Experiment gives AgTe3 (R3m) a volume of 28.44 Å³/atom (diffraction).
Q: What does r2SCAN+rVV10 give for AgTe₃ in Im3̄m, no. 229?
A: The volume is 28.1 Å³ per atom.

Q: What does r2SCAN+rVV10 give for rubidium tetrathiophosphate in Pnma, no. 62?
A: The volume is 29.1 Å³ per atom.

Task: estimate the r2SCAN+rVV10 result for CuPN2 in I-42d.
Answer: volume 9.5 Å³ per atom

Task: estimate the r2SCAN result for Ca2MgGe2O7 in P-421m.
Answer: volume 13.7 Å³ per atom